DFT results

crystal	space group	system	experiment	method	remark	result
YScV2Si4S4	I4mm	-	-	DFT-PBEsol	-	theoretical band gap 0.0 eV
CuGaCl$_4$	Cmmm, orthorhombic	under 8 GPa pressure	CuGaCl4 (P-42c) at ambient pressure: volume 24.90 Å³/atom (288 K, diffraction)	rev-vdW-DF2	-	volume 19 Å³/atom
W4S5Te3	Pm	-	-	r²SCAN+rVV10	-	theoretical band gap 0.5 eV
Sc$_4$Te$_2$Se	R$\bar{3}$m, rhombohedral	biaxially strained by -2% in the (0001) plane	-	DFT-PBEsol	-	theoretical band gap 0.0 eV
SrCeAlO$_4$	I4mm, tetragonal	-	-	DFT-PBE	-	theoretical band gap 0.0 eV
Al$_2$Cu	P$\bar{3}$m1, trigonal	biaxially strained by -2% in the (0001) plane	-	WC	-	density of states within about 0.2 eV of the Fermi level 0.217 states/eV per atom; mean Fermi velocity 10.96 10⁵ m/s; energy relative to the unstrained cell 7.839 meV/atom; mean in-plane stress, positive in tension -4.200 GPa
SiHfO$_4$	Cmmm, orthorhombic	-	-	GW (G0W0@PBE)	-	theoretical smallest direct gap 3.795 eV
HfTaN$_2$	R3m, rhombohedral	fixed HfZrN$_2$ cell	-	DFT-PBEsol	-	density of states within about 0.2 eV of the Fermi level 0.469 states/eV per atom; mean Fermi velocity 4.792 10⁵ m/s; Drude plasma energy (mean over directions) 4.732 eV; Drude plasma energy (in the basal plane) 4.541 eV; Drude plasma energy (along c) 5.092 eV; resistivity times mean free path, ρλ (mean over directions) 12.16 10⁻¹⁶ Ω m²
FeScO$_3$	R32, rhombohedral	fixed FeAlO$_3$ cell	-	DFT-r2SCAN	-	net moment 1.0 μB/atom
Fe$_3$Co$_2$	I4/mmm, tetragonal	-	-	PET-OMat-S (machine-learned potential)	-	volume 12 Å³/atom
Cd$_6$S$_3$Se$_2$Te	P31m, trigonal	+3% strain applied along the [1$\bar{1}$00] axis	-	DFT-PBE	-	mean transverse strain -1.053 %
Co$_3$ZnN	Pm$\bar{3}$m, cubic	-	-	DFT-PBE	-	net moment 0.6 μB/atom
Mn$_3$ZnC	Pm$\bar{3}$m, cubic	ferromagnetic (111) sheets with alternating magnetization	Mn3ZnC (cubic, Pm-3m): ordered moment 1.6 μB (for Mn, ferromagnetic cubic phase, between 233 K and 380 K)	DFT-PBEsol	-	largest spin moment on one atom 1.476 μB
Zn$_5$STe$_4$	R3m, rhombohedral	-	-	Stillinger-Weber (force field)	-	volume 27 Å³/atom
LiAgPtSn	F-43m	-	-	MACE-MPA-0 (machine-learned potential)	-	shear modulus (Hill average) 17.74 GPa; Young's modulus (Hill average) 49.89 GPa; elastic constant C11 92.79 GPa; elastic constant C12 86.82 GPa; elastic constant C44 45.81 GPa; Poisson's ratio (Hill average) 0.406
ScAlO$_3$	I4/mcm, tetragonal	under 16 GPa pressure	-	DFT-PBEsol	doubtful	hole mass (harmonic mean over directions) 1.104 m_e
TiGe3O8	C2/m	on the lattice of TiSi3O8	-	DFT-PBE	-	static permittivity 20
Heusler Co2MnSb	Fm-3m	-	-	WC	-	net moment 1.5 μB/atom
InGaO$_2$	Pna2$_1$, orthorhombic	-	-	DFT (LDA)	doubtful: it includes the strain energy of another functional's geometry	energy relative to the R3m structure 0.32 meV/atom
Sr$_2$TiN$_2$F$_2$	I4/mmm, tetragonal	under 10 GPa pressure	-	DFT-PBEsol	-	lattice constant a 3.941 Å; lattice constant c 12.15 Å; density 5.087 g/cm³; mean distance to the nearest neighbour 2.135 Å
Sr$_2$ZrSnO$_6$	P4/m, tetragonal	biaxially strained by +2% in the (001) plane	-	rigid-ion Morse (force field)	-	volume 14 Å³/atom
Ti$_2$CdP$_2$	P4mm, tetragonal	under 10 GPa pressure	-	DFT-PBEsol	-	volume 18 Å³/atom
VSnSe$_4$	P$\bar{3}$m1, trigonal	-	-	DFT (LDA)	doubtful: it includes the strain energy of another functional's geometry	energy of formation -0.4 eV/atom
Ca$_2$ScMnBi$_4$	P$\bar{4}$m2, tetragonal	-	-	DFT-r2SCAN	-	density of states within about 0.2 eV of the Fermi level 0.460 states/eV per atom; spin polarisation near the Fermi level -60.04 %; largest spin moment on one atom 4.092 μB
Sc$_6$BSnSi	P$\bar{6}$, hexagonal	-	-	PET-OMat-S (machine-learned potential)	without LO-TO splitting	top optical phonon 426 cm-1
In$_2$PAs	F$\bar{4}$3m, cubic	biaxially strained by -2.4% in the (001) plane	-	DFT-PBEsol	-	density 5.351 g/cm³; mean distance to the nearest neighbour 2.552 Å; shortest distance from As to its first shell of neighbours 2.579 Å; longest distance from As to its first shell of neighbours 2.600 Å; strain normal to the (001) plane 2.639 %
WMoO6	P4/n	-	-	DFT-PBEsol	doubtful	hole mass (harmonic mean over directions) 1.802 m_e
BaSrHf₂O₆	Cmmm	-0.75% [100] uniaxial strain	-	AM05	-	theoretical smallest direct gap 3.738 eV
GaInSb$_2$	P3m1, trigonal	-	-	DFT-r2SCAN	-	energy of formation -0.2 eV/atom
H$_2$CdO$_2$	P$\bar{3}$m1, trigonal	biaxially strained by +1% in the (0001) plane	unstrained H2CdO2 (Cm): volume 9.85 Å³/atom (diffraction)	MACE-MPA-0+D3(BJ) (machine-learned potential)	-	volume 10 Å³/atom
YScAlN$_3$	Imm2, orthorhombic	-	-	DFT-r2SCAN	-	lattice constant a 3.152 Å; lattice constant b 4.659 Å; lattice constant c 9.499 Å; density 4.830 g/cm³; mean distance to the nearest neighbour 2.157 Å; shortest distance from Y to its first shell of neighbours 2.308 Å
Al$_2$InGaO$_6$	R3, rhombohedral	-	-	WC	doubtful: it includes the strain energy of another functional's geometry	energy of formation -2.4 eV/atom